In3Ga2Al3N8 (Cmm2)
functional: DD-PBE0
calculated largest Eg near the Fermi energy: 2.221 eV
calculated energy gap between occupied and unoccupied states: 2.221 eV

ZrSnS3Se (C2/m), neutral S-on-Sn antisite (next to 6 S), 24-atom cell
functional: B3PW91
calculated largest Eg near the Fermi energy: 1.199 eV
calculated energy gap between occupied and unoccupied states: 1.199 eV

Zn3Ga2Se6 (R3), Sb_Se center (site 1 of 4), sublattice concentration 1/18
functional: HSE06 hybrid DFT
calculated largest Eg near the Fermi energy: 1.413 eV
calculated energy gap between occupied and unoccupied states: 0.000 eV

SrCrO4 (I41/a), W substituting for Cr, 1 in 4
functional: HSE06 hybrid DFT
calculated largest Eg near the Fermi energy: 4.149 eV
calculated energy gap between occupied and unoccupied states: 4.149 eV
measured: undoped SrCrO4 (P21/c): band gap 2.44 eV

ScAgSe2 (P-3m1), In_Sc center, sublattice concentration 1/9
functional: HSE06 hybrid DFT
calculated largest Eg near the Fermi energy: 1.093 eV
calculated energy gap between occupied and unoccupied states: 1.093 eV

gamma-Ba4Ta2O9 (P63/m), P_O center (4-fold site), sublattice concentration 1/18
functional: r2SCAN+rVV10
calculated largest Eg near the Fermi energy: 2.011 eV
calculated energy gap between occupied and unoccupied states: 0.774 eV

Al5As2Sb3 (Cm), P_Sb center (site 2 of 2), sublattice concentration 1/9
functional: r2SCAN+SOC
calculated largest Eg near the Fermi energy: 1.186 eV
calculated energy gap between occupied and unoccupied states: 1.186 eV

Mn3ZnF8 (C222), neutral V_F center (site 3 of 3), calculated in a cell of 36 atoms
functional: r2SCAN+rVV10
remark: not the ground state; doubtful
calculated largest Eg near the Fermi energy: 1.048 eV

Sn₂La₂O₇ pyrochlore, Sn-site Re, substituted fraction x = 1/8
functional: vdW-DF-C09
remark: doubtful
calculated largest Eg near the Fermi energy: 1.894 eV
measured: undoped Sn2La2O7 (pyrochlore, Fd-3m): band gap 4.5 eV

Cd5HgSSe5 (R3), Li_Cd center (site 2 of 3), sublattice concentration 1/10
functional: HSE06 hybrid DFT
remark: doubtful: the run may have ended in a false, metastable or unconverged electronic or spin state
calculated largest Eg near the Fermi energy: 1.421 eV

In4P3As (Pm)
functional: HISS
calculated largest Eg near the Fermi energy: 1.456 eV
calculated energy gap between occupied and unoccupied states: 1.456 eV

InGaAl4Sb6 (Pm)
functional: TASK
calculated largest Eg near the Fermi energy: 1.436 eV
calculated energy gap between occupied and unoccupied states: 1.436 eV

monazite-type CaSeO4 (P21/c), N_O center (site 4 of 4), sublattice concentration 1/16
functional: TPSSh
calculated largest Eg near the Fermi energy: 2.366 eV
calculated energy gap between occupied and unoccupied states: 2.366 eV
M_tot per cell: 1 μB
highest spin moment of any atom: 0.577 μB

As2Te3, Cl_Te center (3-fold site) in a sheet, doped with 8.33% chlorine
functional: HSE06 hybrid DFT
remark: doubtful
calculated largest Eg near the Fermi energy: 0.652 eV
M_tot per cell: 0.500 μB
highest spin moment of any atom: 0.096 μB

Ga3AlAs4 (P-4m2), Se_As center (next to 2 Al and 2 Ga), sublattice concentration 1/16
functional: HSE06 hybrid DFT
calculated largest Eg near the Fermi energy: 1.444 eV
calculated energy gap between occupied and unoccupied states: 0.000 eV
measured: Ga0.75Al0.25As (alloy, F-43m): band gap 1.81 eV (film, 300 K, direct, reflectivity)

α-PbO2, C_Pb center, sublattice concentration 1/8
functional: HSE06 hybrid DFT
remark: doubtful
calculated largest Eg near the Fermi energy: 0.646 eV
measured: undoped PbO2 (β, P42/mnm): optical gap 1.7 eV

hexagonal perovskite Ba5Ta4O15, Gd_Ba center (site 1 of 3), sublattice concentration 1/5
functional: HISS
remark: doubtful: the cell isn't fully relaxed
calculated largest Eg near the Fermi energy: 4.980 eV
calculated energy gap between occupied and unoccupied states: 0.000 eV
M_tot per cell: 7 μB
highest spin moment of any atom: 6.980 μB
measured: undoped Ba5Ta4O15 (P-3m1): band gap 3.98 eV (powder, UV-vis diffuse reflectance)

CaMg2AsSb (P3m1)
functional: HISS
calculated largest Eg near the Fermi energy: 1.821 eV
calculated energy gap between occupied and unoccupied states: 1.821 eV

Ti3SiO8 (Pm), neutral Si_Ti center (site 1 of 3), calculated in a cell of 24 atoms
functional: GW (G0W0 from PBEsol)
calculated largest Eg near the Fermi energy: 5.504 eV
calculated energy gap between occupied and unoccupied states: 5.504 eV

LiAg3Cl4 (I-42m)
functional: DFT (PBEsol)
calculated largest Eg near the Fermi energy: 1.744 eV
calculated energy gap between occupied and unoccupied states: 1.744 eV

scheelite-type SrMoO4, Y_Mo center, doped with 25% yttrium
functional: HISS
remark: doubtful: the cell isn't fully relaxed
calculated largest Eg near the Fermi energy: 1.459 eV
calculated energy gap between occupied and unoccupied states: 1.155 eV
M_tot per cell: 3 μB
highest spin moment of any atom: 0.885 μB

Sr2SnO4 (P42/ncm), Mn substituting for Sn, 1 in 4
functional: RS-DDH
calculated largest Eg near the Fermi energy: 3.888 eV
calculated energy gap between occupied and unoccupied states: 3.888 eV
M_tot per cell: 3 μB
highest spin moment of any atom: 2.943 μB
measured: undoped Sr2SnO4 (Cmce): optical gap 4.6 eV (roughly, at an unstated temperature, by optical absorption)

Sn3O4 (Pbam), neutral V_O center (site 2 of 2), calculated in a cell of 42 atoms
functional: TASK
calculated largest Eg near the Fermi energy: 1.493 eV
calculated energy gap between occupied and unoccupied states: 1.493 eV
measured: Sn3O4 (phase not stated): optical gap 2.62 eV (hydrothermally grown microspheres)

B6P5As (Cm), neutral V_P center (site 4 of 5), calculated in a cell of 24 atoms
functional: DSH
remark: doubtful: the cell, or its vacuum, may be too small for this result
calculated largest Eg near the Fermi energy: 1.579 eV
calculated energy gap between occupied and unoccupied states: 1.579 eV